According to r2SCAN+SOC, the neutral point defect V_Ba (9-fold site) in Ba6Au2Al in Fmmm, orthorhombic (relative to the pure elements, supercell of 27 atoms) (remark: doubtful: it includes the strain energy of another functional's geometry) has a formation energy of 1.0 eV. According to optPBE-vdW, YRhPtSi2 in I-4m2 has a density of states within about 0.4 eV of the Fermi level of 0.530 states/eV per atom. According to PET-OMat-S+D3(BJ) (machine-learned potential), ZnAs2 in Pna2_1, orthorhombic has a volume of 23 Å³/atom. Measurements on ZnAs2 (P21/c) find a volume of 23.29 Å³/atom (diffraction). According to r²SCAN, a neutral Te vacancy (next to 3 Ge) in Ge2Bi2STe4 in R3m (36-atom cell) has a calculated widest gap near the Fermi level of 0.457 eV and a calculated gap between filled and empty levels of 0.000 eV. According to r²SCAN, Hf2NbGe in P4/mmm, tetragonal has a lattice constant a of 3.506 Å and a lattice constant c of 6.128 Å. According to r2SCAN+rVV10, Sb substituting for Mn in Na2MnGeO4 in Pc (1 in 4) has a net spin moment of the cell of 16 μB and a largest spin moment on one atom of 4.188 μB. At the r²SCAN level, Si substituting for Ga in LaPt4CuGa2 in R-3m (1 in 8) shows a lattice constant a of 4.239 Å, a lattice constant c of 26.83 Å, a mean distance from the doped site to its 10 nearest neighbours of 2.712 Å and a change in volume per atom of -0.342 %. At the GGA-PBEsol level, the neutral point defect O_i in Cs2PbCl6 in P-3, trigonal (relative to the pure elements, supercell of 27 atoms) shows a formation energy of 0.4 eV. According to BEEF-vdW, the point defect Fe_Si in Mg2GeSiN4 in Pmn2_1, orthorhombic (1 in every 4 substituted) (remark: doubtful) has a calculated widest gap near the Fermi level of 0.464 eV. At the GGA-PBEsol level, Au substituting for Pt in A15 Mo3Pt in Pm-3n (1 in 8) shows a density of states within about 0.4 eV of the Fermi level of 0.964 states/eV per atom. According to r2SCAN+SOC, the neutral point defect Hg_Cd (site 2 of 5) in Cd5HgS3Se3 in Cm, monoclinic (relative to the pure elements, supercell of 36 atoms) (remark: doubtful: it includes the strain energy of another functional's geometry) has a formation energy of 1.1 eV. At the HSE level, the (001) surface of Ti2MoC3 in Pnma (13.7 Å film) shows a work function of 4.2 eV. At the r²SCAN level, the (010) surface of SrAu2Sn2 in P21/m (9.2 Å film) (remark: doubtful: the cells may differ in a second way, such as a distortion that only some of them made, so their differences needn't come from the stated change) shows a surface energy of 0.7 J/m2. According to SOGGA, a neutral vanadium-on-Zn antisite in VMn2Zn in P4/mmm, tetragonal (32 atoms/cell) (remark: doubtful) has a density of states within about 0.4 eV of the Fermi level of 0.671 states/eV per atom, a spin polarisation near the Fermi level of -20.96 %, a net spin moment of the cell of 24.74 μB and a largest spin moment on one atom of 2.605 μB. At the r²SCAN level, the point defect Li_Mg in CaMgLaAg in P4mm, tetragonal (1 in every 8 substituted) shows a lattice constant a of 3.812 Å, a lattice constant c of 7.917 Å, a mean distance from the doped site to its 14 nearest neighbours of 3.631 Å and a change in volume per atom of -0.051 %. At the GGA-PBEsol level, the (100) face of D022 VPd3 in I4/mmm, tetragonal (t_film = 3.8 Å) (remark: not the ground state) shows a mean distance to the nearest neighbour of 2.510 Å, a distance between the film's outermost nuclei of 2.462 Å and a shortest distance between two atoms of 2.477 Å. According to GGA-PBEsol, the point defect Au_Ir in Ca4Ir in Pm-3m, cubic (1 in every 8 substituted) has a density of states within about 0.4 eV of the Fermi level of 0.661 states/eV per atom. At the PET-OMat-S (machine-learned potential) level, the (10-10) face of MgAgCl3 in P-31m, trigonal (t_film = 11.4 Å) shows a surface energy of 0.2 J/m2. According to N12-SX, Bi4Si3O12 in I-43d, cubic has a calculated widest gap near the Fermi level of 5.625 eV and a calculated gap between filled and empty levels of 5.625 eV. Experiment gives Bi4Si3O12 (I-43d) an optical gap of 4.35 eV (single crystal, transmission cut-off wavelength). At the rev-vdW-DF2 level, the point defect Pt_Pd in SrPd2GeP in I4mm, tetragonal (1 in every 10 substituted) (remark: doubtful: it includes the strain energy of another functional's geometry) shows a substitution energy of -0.1 eV. According to r²SCAN, the (100) face of CdSnO3 in Pnma, orthorhombic (t_film = 11.2 Å) has an electron affinity of 5.2 eV. According to rVV10, an isolated sheet of 1T-VBr2 (1-layer slab) (remark: not the ground state) has an electron affinity of 3.4 eV. According to r²SCAN, a neutral Pt vacancy (11-fold site) in Pt5NiGeSi2 in Cm (27-atom cell) has a density of states within about 0.4 eV of the Fermi level of 0.249 states/eV per atom. According to GGA-PBEsol, the (100) face of ZrNiSi in Imm2, orthorhombic (t_film = 9.8 Å) has a work function of 4.3 eV.